Simulation summary

| compound | symmetry | system | theory | remark | result | observed |
|---|---|---|---|---|---|---|
| In$_{2}$GaAlO$_{6}$ | R3, no. 146 | - | DFT (LDA) | - | mean electron mass 0.21 electron masses | - |
| TiSiC2 | P3m1 | at 3 GPa | DFT-PBE | - | change in volume -1.590 % | - |
| fluorite-type NiSi$_{2}$ | - | - | DFT-PBEsol | - | elastic constant C44 75.65 GPa | - |
| Hf$_{2}$NS | P4/mmm, no. 123 | - | DFT-PBE | - | density 11.51 g/cm³; mean distance to the nearest neighbour 2.438 Å; lattice constant a 3.448 Å; lattice constant c 4.892 Å; mean distance from the Hf site to its 6 nearest neighbours 2.441 Å | - |
| Li$_{6}$AsO$_{5}$Cl | F-43m, no. 216 | +2.25% (001) biaxial strain, out-of-plane dimension fixed | HSE06@PBE | - | calculated band gap 5.48 eV | - |
| YSc$_{4}$N$_{5}$ | I4/m, no. 87 | - | DFT-PBEsol | - | lowest optical phonon at the zone centre (negative if imaginary) 201.8 cm⁻¹ | - |
| CrFe$_{3}$O$_{6}$ | R3, no. 146 | - | DFT-PBE | - | volume 10.1 Å³ per atom | - |
| Ca$_{3}$NCl$_{3}$ | Pm-3m, no. 221 | at p = 2 GPa | HSE06@PBE | - | calculated smallest direct gap 2.722 eV | - |
| Li$_{8}$PbO$_{6}$ | R-3, no. 148 | at p = 2.5 GPa | vdW-DF-cx | - | hole mass (harmonic mean over directions) 1.596 m_e | - |
| ScInSi$_{2}$O$_{7}$ | C2/m, no. 12 | - | DFT-PBE | - | energy relative to the C2 order -0.748 meV/atom | - |
| MgF$_{2}$ | P6$_{3}$/mmc, no. 194 | - | DFT-r2SCAN | - | calculated band gap 6.41 eV | MgF2 (P42/mnm): optical gap 11.8 eV (single crystal, approximate one-photon absorption edge) |
| HgZn2S2Se | Imm2 | - | DFT-PBEsol | - | energy of formation -0.56 eV per atom | - |
| HfZr2SnS8 | C2/m | - | SCAN | doubtful: it includes the strain energy of another functional's geometry | energy of formation -1.41 eV per atom | - |
| cubic perovskite CsCaF$_{3}$ | - | - | DFT-PBEsol | - | density 4.209 g/cm³; mean distance to the nearest neighbour 2.433 Å; lattice constant a 4.493 Å; mean distance from the Ca site to its 6 nearest neighbours 2.247 Å | a = 4.523 Å (cubic perovskite, X-ray powder diffraction) |
| K$_{2}$Au$_{3}$ | Immm, no. 71 | (001) in-plane biaxial strain of +1.2% | DFT-PBEsol | - | volume 26.7 Å³ per atom | unstrained K2Au3 (Immm): volume 27.04 Å³/atom (diffraction) |
| TiMoAl$_{6}$ | P4/mmm, no. 123 | - | DFT-PBE | - | lattice constant a 3.814 Å; lattice constant c 8.484 Å; density 4.114 g/cm³; mean distance to the nearest neighbour 2.697 Å; shortest distance from Al to its first shell of neighbours 2.697 Å; longest distance from Al to its first shell of neighbours 2.861 Å | - |
| NiH$_{2}$O$_{2}$ | - | 2D slab | LDA+U | - | mean electron mass 0.67 electron masses | - |
| Mo$_{2}$S$_{3}$Te | P3m1, no. 156 | - | PBE+D3(BJ) | - | volume 18.8 Å³ per atom | - |
| WMoN$_{2}$ | Pmc2$_{1}$, no. 26 | - | DFT-PBEsol | - | volume 9.9 Å³ per atom | - |
| ScTaPd6 | P4/mmm | -3% uniaxial strain along [110] | DFT-PBEsol | - | mean transverse strain 0.838 % | - |
| NiCu$_{7}$ | C2/m, no. 12 | - | GFN1-xTB (tight binding) | - | volume 13.7 Å³ per atom | - |
| K$_{4}$SnS$_{4}$ | P-43m, no. 215 | (001) in-plane biaxial strain of +0.75% | RPBE | doubtful | hole mass (harmonic mean over directions) 6.129 m_e | - |
| Ti3Al | P63/mmc | -0.75% biaxial strain in the (0001) plane | EAM (force field) | - | energy relative to the unstrained cell 1.477 meV/atom; mean in-plane stress, positive in tension -1.879 GPa | - |
| In$_{2}$PAs | P-4m2, no. 115 | - | SevenNet-l3i5+D3(BJ) (machine-learned potential) | - | elastic constant C44 32.39 GPa; Poisson's ratio (Hill average) 0.300; Vickers hardness (empirical estimate) 4.224 GPa; longitudinal speed of sound in a polycrystal 4.357 km/s; transverse speed of sound in a polycrystal 2.331 km/s; elastic Debye temperature 258.2 K | - |
| CdZn$_{7}$Te$_{8}$ | R3m, no. 160 | +2% (0001) biaxial strain, out-of-plane dimension fixed | PBE+D4 | - | hole mass (harmonic mean over directions) 0.253 m_e | - |
| WSiC2 | P63mc | - | DFT-PBE | - | lattice constant a 3.107 Å; lattice constant c 11.28 Å; density 8.308 g/cm³; mean distance to the nearest neighbour 1.943 Å; shortest distance from Si to its first shell of neighbours 1.882 Å; longest distance from Si to its first shell of neighbours 1.963 Å | - |
| Hg$_{4}$Zn$_{4}$S$_{5}$Se$_{3}$ | Cm, no. 8 | [100] axis strained uniaxially by +3% | DFT-r2SCAN | - | energy relative to the unstrained cell 4.182 meV/atom; uniaxial stress, positive in tension 1.996 GPa | - |
| NbWMo$_{2}$ | Fm-3m, no. 225 | - | PET-MAD-S 1.6 (machine-learned potential) | without LO-TO splitting | top optical phonon 209 cm⁻¹ | - |
| alpha-WO$_{3}$ | P4/nmm, no. 129 | -1.5% (100) biaxial strain, out-of-plane dimension fixed | DFT-PBEsol | doubtful | mean electron mass 0.24 electron masses | unstrained WO3 (P21/c): electron mass 0.9 m_e (298 K, approximate value) |
| GaAl3O6 | R3 | - | GLLB-SC | - | calculated smallest direct gap 7.333 eV | GaAl3O6 (alloy, R-3c): band gap 7.88 eV (film, XPS energy-loss onset) |
| La$_{2}$NiZnS$_{6}$ | R-3, no. 148 | at p = 2 GPa | DFT-r2SCAN | - | density of states at the Fermi level 0.351 states/eV per atom | - |
| SiO2 | P6422 | -0.5% uniaxial strain along [11-20] | PET-OMAD-S (machine-learned potential) | - | energy relative to the unstrained cell 0.132 meV/atom; uniaxial stress, positive in tension -0.603 GPa | - |